{"formula": "trigonal Ga2TeS", "sg": "P-3m1", "case": "P-3m1 ordering, 17% unlike pairs", "xc": "DFT-LDA", "average volume per atom [Å³/atom]": 25}
{"formula": "CaBiPO6", "sg": "P312", "xc": "r2SCAN meta-GGA", "remark": "doubtful", "hole effective mass (harmonic mean over directions) [m_0]": 4.069}
{"formula": "Eu2InBi5", "sg": "I4/mmm", "xc": "HSE06 hybrid DFT", "remark": "not the ground state", "average volume per atom [Å³/atom]": 31}
{"formula": "ε-Co", "sg": "P4_132", "case": "(110) biaxial strain, ε = -3%", "expt.": "unstrained Co (P63/mmc): band gap 0 eV (a metal, no gap)", "xc": "r2SCAN meta-GGA", "calculated E_g [eV]": 0.0}
{"formula": "C14H24Ge2", "sg": "C2/m", "xc": "PET-OMAD-S+D3(BJ) (machine-learned potential)", "average volume per atom [Å³/atom]": 9}
{"formula": "orthorhombic C4H10N2O2", "sg": "Pnma", "expt.": "volume 10.03 Å³/atom (293 K, diffraction)", "xc": "SevenNet-l3i5+D3(BJ) (machine-learned potential)", "average volume per atom [Å³/atom]": 10}
{"formula": "monoclinic Si5Ge6C", "sg": "Pm", "xc": "GFN1-xTB (tight binding)", "average volume per atom [Å³/atom]": 21}
{"formula": "Gd2NiZn3", "sg": "Pmm2", "xc": "rMS-RPBEl", "magnetic moment per atom [μB/atom]": 2.5}
{"formula": "Ba5Ga5Si", "sg": "P-6m2", "xc": "N12", "formation energy per atom [eV per atom]": -0.4}
{"formula": "IrPb", "sg": "P63/mmc", "xc": "optB88-vdW", "elastic tensor component C13 [GPa]": 118.4, "elastic tensor component C33 [GPa]": 201.0, "elastic tensor component C44 [GPa]": 75.47, "ν_VRH": 0.360, "v_L (polycrystal) [km/s]": 3.494, "shear sound speed (polycrystalline) [km/s]": 1.635}
{"formula": "tetragonal HfTi2Zn3", "sg": "P4/mmm", "xc": "DFT (PBEsol)", "bulk modulus B_0 [GPa]": 127}
{"formula": "ReAgF6", "sg": "R-3", "xc": "SevenNet-l3i5 (machine-learned potential)", "average volume per atom [Å³/atom]": 18}